Calculated properties

wurtzite cadmium telluride
functional: revPBE+D3(BJ)
volume: 34 Å³ per atom
expt.: CdTe (F-43m): volume 34.01 Å³/atom (diffraction)

zinc blende aluminum phosphide, at 1.5 GPa
functional: PBEsol
volume: 20 Å³ per atom

CsCl-type MgY, +2.4% uniaxial strain along [110]
functional: PBEsol
volume: 27 Å³ per atom
expt.: unstrained MgY (Pm-3m): volume 27.65 Å³/atom (diffraction)

antifluorite lithium telluride
functional: PET-MAD-S 1.6 (machine-learned potential)
volume: 23 Å³ per atom
expt.: volume 22.93 Å³/atom (diffraction)

WAlN2 (P3m1)
functional: r2SCAN
volume: 11 Å³ per atom

Mg2AgRh (Fm-3m)
functional: PBEsol
volume: 16 Å³ per atom

D022 HfAl3 (I4/mmm)
functional: PBE
volume: 17 Å³ per atom

NiZn3 (P4/mmm)
functional: LDA
volume: 12 Å³ per atom

zinc-blende GaP (F-43m), -0.8% biaxial strain in the (001) plane
functional: PBEsol
volume: 20 Å³ per atom
expt.: unstrained GaP (F-43m): volume 20.24 Å³/atom (diffraction)

CuRu3 (P4/mmm)
functional: r2SCAN
volume: 13 Å³ per atom

YAlN2 (P4/nmm)
functional: r2SCAN
volume: 12 Å³ per atom

fluorite-type strontium fluoride, -2.4% biaxial strain in the (001) plane
functional: PBE+D3(BJ)
volume: 16 Å³ per atom
expt.: unstrained SrF2 (Fm-3m): volume 15.54 Å³/atom (diffraction)